Calculated properties

Formula; Symmetry; Case; experiment; Functional; Remark; Highest zone-center phonon frequency [cm-1]
beryllium telluride BeTe; F4̄3m; +2.4% biaxial strain in the (110) plane; BeTe (F-43m): highest zone-centre phonon = 461 cm⁻¹ (film, Raman scattering); DFT-PBEsol; without LO-TO splitting; 460
alpha-LiAlO₂; R3̄m; -1.5% uniaxial strain along [0001]; -; DFT-PBEsol; without LO-TO splitting; 716
C; Fd-3m; at 4 GPa; C (diamond, Fd-3m) at ambient pressure: highest zone-centre phonon = 1332 cm⁻¹ (single crystal, Raman); PET-OMAD-S (machine-learned potential); without LO-TO splitting; 1285
titanium silicide TiSi; Fm3̄m; -; -; DFT-PBEsol; without LO-TO splitting; 412
ordered Sc₀.₅In₀.₅N; P3m1; -; -; DFT-PBEsol; without LO-TO splitting; 561
Co-Cu-Al compound CoCu₂Al; P4/mmm; -; -; EAM (force field); "doubtful: it relaxed to a cell whose proportions differ from the given one's by over 8%; without LO-TO splitting"; 305
β-Sn; I41/amd; -; highest zone-centre phonon = 126.6 cm⁻¹ (β-Sn, Γ5 mode, zero-pressure value of fit to pressure data, Raman spectroscopy); WC; without LO-TO splitting; 137
rock salt CaSe; -; at 4 GPa; CaSe (Fm-3m) at ambient pressure: highest zone-centre phonon = 168 cm⁻¹ (single crystal, infrared reflection); DFT-PBEsol; without LO-TO splitting; 209
ordered Ti₀.₅Hf₀.₅C; I4₁/amd; -; -; PET-OMAD-S (machine-learned potential); without LO-TO splitting; 633
Au-Ga compound AuGa₂; Fm3̄m; -2.4% uniaxial strain along [001]; -; DFT-r2SCAN; without LO-TO splitting; 152
AlB2-type ScB₂; -; -1.6% biaxial strain in the (10-10) plane; -; CHGNet 0.3.0 (machine-learned potential); without LO-TO splitting; 603
SrAlSiH; P3m1; -; -; PET-OMAD-S (machine-learned potential); without LO-TO splitting; 1179
Li3Sb; Fm-3m; -0.5% uniaxial strain along [111]; -; DFT-PBEsol; without LO-TO splitting; 351
NaN3; R-3m; at 5 GPa; -; DFT-PBEsol; without LO-TO splitting; 2317
antifluorite Rb₂S; Fm3̄m; -; -; DFT-PBEsol; without LO-TO splitting; 146
MoSi₃C₄; P3m1; -; -; DFT-PBEsol; without LO-TO splitting; 831
PbSb2O6-type SrSb₂O₆; -; -; -; DFT-PBE; without LO-TO splitting; 616
α-Ta2C; P-3m1; -; -; PET-OMAD-S (machine-learned potential); without LO-TO splitting; 671
L12 Ni₃Ge; -; -; -; DFT-r2SCAN; without LO-TO splitting; 297
niobium carbide NbC; P6̄m2; -; NbC (Fm-3m): zone-centre TO phonon = 17 THz (zone-centre optical mode, TO and LO not distinguished); PET-OMAD-S (machine-learned potential); without LO-TO splitting; 471
RhAl3; Pm-3m; -; -; PET-OMat-S (machine-learned potential); without LO-TO splitting; 353
A-type La₂O₃; -; +0.5% uniaxial strain along [11-20]; unstrained La2O3 (P-3m1): highest zone-centre phonon = 408 cm⁻¹ (single crystal, Raman spectroscopy); DFT-PBEsol; without LO-TO splitting; 439
LaZn; Pm-3m; -1% biaxial strain in the (110) plane; -; DFT-PBEsol; without LO-TO splitting; 130
2H-AgGaO₂; P6₃/mmc; -; AgGaO2 (3-layer polytype, R-3m): highest zone-centre phonon = 674 cm⁻¹ (powder, Raman); PET-OMAD-S (machine-learned potential); without LO-TO splitting; 679
magnesium indium carbide Mg₃InC; Pm3̄m; -; -; DFT-PBEsol; without LO-TO splitting; 509
ScAg2; I4/mmm; -; -; DFT-PBEsol; without LO-TO splitting; 219
zinc blende ZnS; -; -; highest zone-centre phonon = 276.9 cm⁻¹ (inelastic neutron scattering at room temperature); Stillinger-Weber (force field); without LO-TO splitting; 473
wurtzite MgS; P63mc; -; MgS (Fm-3m): highest zone-centre phonon = 240 cm⁻¹ (infrared spectroscopy); PET-OMAD-S (machine-learned potential); without LO-TO splitting; 335
Ta-Ru-Rh-Ti compound TaRuRhTi; P4mm; -; -; PET-OMat-S (machine-learned potential); without LO-TO splitting; 277
NaCl-type RbBr; -; at 4.5 GPa; RbBr (Fm-3m): highest zone-centre phonon = 88 cm⁻¹ (film, far-infrared transmission); DFT-PBEsol; without LO-TO splitting; 130
B₂PSb; R3m; +1% biaxial strain in the (0001) plane; -; DFT-PBEsol; without LO-TO splitting; 756
ordered AlP₀.₅As₀.₅; R3m; -; -; DFT-PBEsol; without LO-TO splitting; 416